{"formula": "scandium monoarsenide", "sg": "P6₃/mmc, no. 194", "xc": "PBEsol", "ρ(300 K) for 8 nm × 8 nm wire [micro-ohm cm]": 52.1}
{"formula": "CsBrCl₄", "sg": "P1̄, no. 2", "xc": "an independent-particle absorption spectrum (r2SCAN+rVV10, shifted to HSE06's gap)", "birefringence at a wavelength of 589 nm": 0.676, "refractive index n (λ = 589 nm)": 2.06, "calculated offset of the absorption edge above E_g [eV]": 0.26}
{"formula": "zirconium germanide (Zr₃Ge)", "sg": "I4̄2m, no. 121", "xc": "r2SCAN+rVV10", "V/N [A^3/atom]": 21}
{"formula": "calcium phosphide (Ca₂P)", "sg": "R3̄m, no. 166", "xc": "r2SCAN+rVV10, from the optical spectrum", "Drude plasma frequency [eV]": 2.32}
{"formula": "strontium zirconium vanadium oxide (SrZrV₂O₈)", "sg": "C2/m, no. 12", "xc": "r2SCAN+rVV10", "V/N [A^3/atom]": 15}
{"formula": "matlockite-type BaIF", "sg": "P4/nmm", "xc": "HSE06", "calculated bandgap [eV]": 5.1}
{"formula": "Ti4C3N", "sg": "Pm-3m", "xc": "r²SCAN", "ΔH_f [eV atom⁻¹]": -1.3}
{"formula": "Mg-Hg-Tl-Al compound Mg₅HgTl₃Al", "sg": "P4mm, no. 99", "xc": "PBE", "ΔH_f [eV atom⁻¹]": 0.0}
{"formula": "yttrium iridium carbide (YIrC₂)", "sg": "P4/nmm, no. 129", "xc": "r²SCAN", "ΔH_f [eV atom⁻¹]": -0.2}
{"formula": "lithium thallium indium oxide (Li₂TlInO₄)", "sg": "I4̄m2, no. 119", "case": "temperature: 300", "xc": "PET-OMAD, anharmonic (SCPH) (on a structure that the potential relaxed and DFT didn't)", "lowest static mode wavenumber in the superlattice at 300 K from SCPH using a machine-learned force field [cm^-1]": 43, "static ω of the softest cell-doubling phonon (T = 300 K, SCPH, ML potential) [cm^-1]": 58, "lowest static optical phonon frequency at Γ, if that mode is polar (SCPH, ML potential, 300 K) [cm^-1]": 106, "σ^A(300 K) from SCPH using an ML potential": 0.32, "vibrational free energy at 300 K from SCPH with a machine-learned potential [meV/atom]": 14.1, "temperature above which the structure is dynamically stable by SCPH with a machine-learning interatomic potential [K]": 0.0}
{"formula": "Ruddlesden–Popper Cs2SnI2Cl2", "sg": "I4/mmm", "xc": "HSE06", "calculated bandgap [eV]": 2.0, "experiment": "optical gap 2.62 eV (powder, diffuse reflectance)"}
{"formula": "NiLaPO", "sg": "P4/nmm, no. 129", "xc": "r²SCAN", "lowest principal resistivity ρ_min at 300 K (phonon scattering only) [micro-ohm cm]": 39.42}
{"formula": "wolframite-type magnesium tungsten oxide", "xc": "HSE06", "calculated bandgap [eV]": 4.8, "experiment": "band gap 4.06 eV (wolframite, direct, optical absorption)"}
{"formula": "SrNa₂P₄O₁₂", "sg": "P4/nbm, no. 125", "xc": "r²SCAN", "mass per unit volume [g/cc]": 3.08, "ΔE vs. competing phases [meV/atom]": -4, "crystal binding energy relative to isolated atoms [eV atom⁻¹]": 5.29}
{"formula": "ZnPb₂O₂I₂", "sg": "C2/m, no. 12", "xc": "r2SCAN+rVV10", "ΔH_f [eV atom⁻¹]": -1.1}
{"formula": "tellurium(IV) oxide", "sg": "P2₁/c, no. 14", "xc": "r²SCAN", "ion-clamped dielectric constant": 4.79, "experiment": "TeO2 (alpha, tetragonal paratellurite, P41212): electronic permittivity 5.38 (single crystal, along c, 300 K, FT-IR reflectance)"}